{"compound": "trigonal TiPt₂Se₃Te₃", "space_group": "P3m1, no. 156", "method": "r2SCAN+D3(BJ)", "c33 [GPa]": 33.53, "c44 [GPa]": 23.41, "Poisson's ratio from the Hill-averaged bulk and shear moduli": 0.237}
{"compound": "tetragonal ZrTiSi", "space_group": "I4/mmm, no. 139", "method": "r2SCAN", "c33 [GPa]": 295.9, "c44 [GPa]": 92.66, "Poisson's ratio from the Hill-averaged bulk and shear moduli": 0.286}
{"compound": "Na2ZrSeO6", "space_group": "R-3", "method": "PBEsol", "c33 [GPa]": 247.1}
{"compound": "Li2ThN2", "space_group": "P-3m1", "method": "r2SCAN", "c33 [GPa]": 190.4, "c44 [GPa]": 58.40, "Poisson's ratio from the Hill-averaged bulk and shear moduli": 0.270, "longitudinal acoustic velocity (polycrystalline average) [km/s]": 5.431, "transverse elastic wave velocity in the polycrystal [km/s]": 3.047, "Debye temperature from elastic constants [K]": 429.4}
{"compound": "tetragonal Ti₅W₄Ir", "space_group": "P4/mmm, no. 123", "method": "HSE06", "c33 [GPa]": 277.9, "c44 [GPa]": 57.55, "Poisson's ratio from the Hill-averaged bulk and shear moduli": 0.385, "longitudinal acoustic velocity (polycrystalline average) [km/s]": 4.816, "transverse elastic wave velocity in the polycrystal [km/s]": 2.082, "Debye temperature from elastic constants [K]": 280.6}
{"compound": "tetragonal La₂MnIr₃P₄", "space_group": "P4̄m2, no. 115", "method": "PBEsol", "c33 [GPa]": 282.3, "c44 [GPa]": 93.03, "Poisson's ratio from the Hill-averaged bulk and shear moduli": 0.293, "longitudinal acoustic velocity (polycrystalline average) [km/s]": 5.321, "transverse elastic wave velocity in the polycrystal [km/s]": 2.879, "Debye temperature from elastic constants [K]": 376.8}
{"compound": "rhombohedral ZnTe", "space_group": "R3m, no. 160", "method": "PBE0-1/3", "c33 [GPa]": 97.95, "c44 [GPa]": 21.08, "Poisson's ratio from the Hill-averaged bulk and shear moduli": 0.285, "longitudinal acoustic velocity (polycrystalline average) [km/s]": 3.859, "transverse elastic wave velocity in the polycrystal [km/s]": 2.115, "Debye temperature from elastic constants [K]": 229.1, "experimental value": "ZnTe (F-43m): Poisson's ratio = 0.3 (isotropic average of measured elastic constants), longitudinal speed of sound = 3.8 km/s (298 K), Debye temperature = 220 K"}
{"compound": "KIrSe2", "space_group": "P-3m1", "system": "on the lattice of KIrS2", "method": "r2SCAN", "c33 [GPa]": 149.7, "c44 [GPa]": 55.57, "Poisson's ratio from the Hill-averaged bulk and shear moduli": 0.325, "longitudinal acoustic velocity (polycrystalline average) [km/s]": 4.693, "transverse elastic wave velocity in the polycrystal [km/s]": 2.388, "Debye temperature from elastic constants [K]": 291.9}
{"compound": "trigonal Ta₂VSiC₄", "space_group": "P3m1, no. 156", "method": "PBEsol", "c33 [GPa]": 339.4, "c44 [GPa]": 56.46, "Poisson's ratio from the Hill-averaged bulk and shear moduli": 0.337, "longitudinal acoustic velocity (polycrystalline average) [km/s]": 6.226, "transverse elastic wave velocity in the polycrystal [km/s]": 3.089, "Debye temperature from elastic constants [K]": 447.9}
{"compound": "SrMnTeO6", "space_group": "P312", "method": "HSE06", "c33 [GPa]": 128.2, "c44 [GPa]": 42.98, "largest atomic spin magnetic moment [μB]": 2.750, "Poisson's ratio from the Hill-averaged bulk and shear moduli": 0.285, "longitudinal acoustic velocity (polycrystalline average) [km/s]": 6.026, "transverse elastic wave velocity in the polycrystal [km/s]": 3.304}
{"compound": "tetragonal Ni₅Au₂Sb", "space_group": "I4/mmm, no. 139", "method": "PBEsol", "c33 [GPa]": 220.9, "c44 [GPa]": 93.42, "Poisson's ratio from the Hill-averaged bulk and shear moduli": 0.370, "longitudinal acoustic velocity (polycrystalline average) [km/s]": 4.585, "transverse elastic wave velocity in the polycrystal [km/s]": 2.082, "Debye temperature from elastic constants [K]": 296.6}
{"compound": "tetragonal Sc₄SnSiS₂", "space_group": "I4̄m2, no. 119", "method": "r2SCAN", "c33 [GPa]": 193.8, "c44 [GPa]": 32.78, "Poisson's ratio from the Hill-averaged bulk and shear moduli": 0.251, "longitudinal acoustic velocity (polycrystalline average) [km/s]": 6.128, "transverse elastic wave velocity in the polycrystal [km/s]": 3.536, "Debye temperature from elastic constants [K]": 426.9}
{"compound": "Zr5Ge", "space_group": "P-62m", "method": "PBEsol", "c33 [GPa]": 170.8, "c44 [GPa]": 48.91, "Poisson's ratio from the Hill-averaged bulk and shear moduli": 0.334, "longitudinal acoustic velocity (polycrystalline average) [km/s]": 4.785, "transverse elastic wave velocity in the polycrystal [km/s]": 2.387, "Debye temperature from elastic constants [K]": 289.4}
{"compound": "Hf5MoNi4", "space_group": "P4/mmm", "method": "PBEsol", "c33 [GPa]": 218.6, "c44 [GPa]": 52.74, "Poisson's ratio from the Hill-averaged bulk and shear moduli": 0.362, "longitudinal acoustic velocity (polycrystalline average) [km/s]": 4.253, "transverse elastic wave velocity in the polycrystal [km/s]": 1.980, "Debye temperature from elastic constants [K]": 263.6}
{"compound": "tetragonal Mg₄Bi₂N", "space_group": "I4/mmm, no. 139", "method": "r2SCAN", "c33 [GPa]": 101.0, "c44 [GPa]": 13.93, "Poisson's ratio from the Hill-averaged bulk and shear moduli": 0.341, "longitudinal acoustic velocity (polycrystalline average) [km/s]": 3.810, "transverse elastic wave velocity in the polycrystal [km/s]": 1.872, "Debye temperature from elastic constants [K]": 229.7}
{"compound": "NaAg6Sn2", "space_group": "P4/mmm", "method": "PBEsol", "c33 [GPa]": 71.91, "c44 [GPa]": 19.56, "Poisson's ratio from the Hill-averaged bulk and shear moduli": 0.383, "longitudinal acoustic velocity (polycrystalline average) [km/s]": 3.115, "transverse elastic wave velocity in the polycrystal [km/s]": 1.355, "Debye temperature from elastic constants [K]": 166.6}